Computed values

A (001) film of NiSi (about 8 Å thick, with Ge for the outermost Si) was studied in DFT (r2SCAN), where its work function equals 4.67 eV.

ScAlN$_{2}$(110) surface (P4/mmm, no. 123) (12.8-Å-thick slab) was studied in hybrid DFT (HSE06), where its calculated band gap equals 2.34 eV.

Substitutional N on the C site (next to 2 Mo and 4 Ti) in TiMoC (I-4m2, no. 119) (10% N substitution) was studied in DFT (r2SCAN), where its density of states within about 0.4 eV of the Fermi level equals 0.602 states/eV per atom.

The (100) surface of α-PbO2-type GeO2 (Pbcn) (8.6 Å film) was studied in LAK, where its ionization potential equals 8.84 eV.

Within DFT-PBEsol, substitutional Ag on the Cd site (next to 1 S and 3 Se) in Cd$_{2}$Zn$_{4}$S$_{5}$Se (P3m1, no. 156) (1/6 substitution) is found to have a substitution energy of 1.17 eV.

Within DFT-PBE, a (001) film of LiI (about 15 Å thick, with Na for the outermost Li) is found to have an electron affinity of 1.60 eV.

Within PBE0@PBE, a neutral Se antisite on the S site in In$_{3}$GaSe$_{3}$S (P3m1, no. 156) (supercell of 32 atoms) is found to have a calculated widest gap near the Fermi level of 1.853 eV and a calculated gap between filled and empty levels of 1.853 eV.

HfZrGe$_{2}$O$_{8}$ (I-4m2, no. 119) was studied in DFT-PBEsol, where its lattice constant a equals 6.678 Å and its lattice constant c equals 6.253 Å.

Within PBE0, Zn substituting for Al (site 4 of 5) in LiCuAl10O16 (P2/m) (1 in 10) (remark: doubtful) is found to have a calculated widest gap near the Fermi level of 4.254 eV.

A neutral Ge monovacancy (next to 4 Si) in SnSi$_{3}$Ge$_{4}$ (Amm2, no. 38) (-2% biaxial strain in the (001) plane, 32-atom supercell) was studied in vdW-DF-C09, where its calculated gap between filled and empty levels equals 0.000 eV.

Within DFT-PBEsol, Pt$_{3}$Se$_{4}$Te$_{2}$(010) surface (C2/m, no. 12) (3.9-Å-thick slab) is found to have a calculated band gap of 0.30 eV.

In the lab, BiSbO4 (C2/c) shows a volume of 12.86 Å³/atom (293 K, diffraction). kyawthuite (BiSbO$_{4}$) was studied in SevenNet-0 (machine-learned potential), where its volume equals 14.0 Å³ per atom.

Within WC, Pd$_{5}$Ni(10-10) surface (P-3m1, no. 164) (4.8-Å-thick slab) is found to have a density of states within about 0.2 eV of the Fermi level of 1.842 states/eV per atom, a spin polarisation near the Fermi level of -34.31 % and a largest spin moment on one atom of 0.957 μB.

BiSbSe$_{3}$ (Cc, no. 9) was studied in DFT-PBE, where its calculated smallest direct gap equals 0.658 eV.

Substitutional Ge on the N site in Ca$_{2}$NCl (R-3m, no. 166) (1/7 substitution) was studied in DFT-PBEsol, where its substitution energy equals 3.68 eV.

Within DFT-PBEsol, a (111) film of LiCd (about 8 Å thick, with Zn for the outermost Cd) is found to have a mean distance to the nearest neighbour of 2.708 Å.

PdAg$_{3}$(100) surface (I4/mmm, no. 139) (4.1-Å-thick slab) was studied in DFT-PBEsol (remark: doubtful), where its density of states within about 0.2 eV of the Fermi level equals 0.441 states/eV per atom.

Within DFT-PBEsol, AuCuSn$_{2}$(10-10) surface (P-3m1, no. 164) (7.3-Å-thick slab) is found to have a mean distance to the nearest neighbour of 2.628 Å, a distance between the film's outermost nuclei of 5.613 Å and a shortest distance between two atoms of 2.611 Å.

Within DFT-PBEsol, chalcostibite CuSbS$_{2}$(100) surface (Pnma, no. 62) (6.0-Å-thick slab) is found to have a surface energy of 0.47 J/m².

Be$_{2}$CdZnTe$_{3}$Se(010) surface (Cm, no. 8) (10.3-Å-thick slab) was studied in DFT (r2SCAN), where its calculated smallest direct gap equals 2.552 eV.

In experiments on ZnCd3O4 (alloy, Fm-3m), the optical gap is 2.8 eV. ZnCd$_{3}$O$_{4}$ (P-43m, no. 215) was studied in hybrid DFT (HSE06), where its calculated widest gap near the Fermi level equals 1.212 eV and its calculated gap between filled and empty levels equals 1.212 eV.

Within DFT-PBE, B2 CoAl(110) surface (5.9-Å-thick slab) is found to have a density of states within about 0.2 eV of the Fermi level of 0.807 states/eV per atom.

A neutral Ta antisite on the Hf site in HfTa$_{3}$C$_{4}$ (Pm-3m, no. 221) (supercell of 32 atoms) was studied in DFT (r2SCAN) (remark: doubtful), where its density of states within about 0.4 eV of the Fermi level equals 0.313 states/eV per atom.

Within DFT-PBE, Bi_Nb in tetragonal Hf1 Nb1 O4 (P-4m2) (1/4 substitution) (remark: doubtful: it includes the strain energy of another functional's geometry) is found to have a substitution energy of 1.42 eV.

A neutral Se monovacancy (site 1 of 5) in a sheet of Sn$_{3}$SSe$_{5}$ (supercell size: 27 atoms, reference: pure elements) was studied in DFT-PBE (remark: doubtful: it includes the strain energy of another functional's geometry), where its formation energy equals 1.23 eV.

Experiment gives bulk CoGe (P213) a band gap of 0 eV (metallic, no gap). The (100) surface of monoclinic CoGe (C2/m) (5.8 Å film) was studied in optB86b-vdW, where its calculated band gap equals 0.00 eV.

Pb$_{2}$SnSeTe$_{2}$(10-10) surface (P-3m1, no. 164) (15.7-Å-thick slab) was studied in DFT-PBE, where its electron affinity equals 3.88 eV.

Within DFT-PBE, a 2D sheet of W$_{2}$S$_{3}$Se (Cm, no. 8) (1L) is found to have an electron affinity of 3.62 eV.

Within DFT-PBE, substitutional Sb on the Nb site in Ta$_{2}$NbN$_{3}$ (P-62m, no. 189) (1/6 substitution) is found to have a density of states within about 0.4 eV of the Fermi level of 0.141 states/eV per atom.

Within MEAM (force field), Cr3Fe2 (C2/m) (remark: without LO-TO splitting) is found to have a highest zone-center phonon frequency of 276 cm⁻¹.

A 2D sheet of BiSbSTe$_{2}$ (R3m, no. 160) (1L) was studied in PBE+D3(BJ), where its cleavage energy equals 0.43 J/m².

CoSnO$_{3}$ (R3c, no. 161) was studied in DFT-PBE (remark: not the ground state), where its formation energy equals -1.20 eV per atom.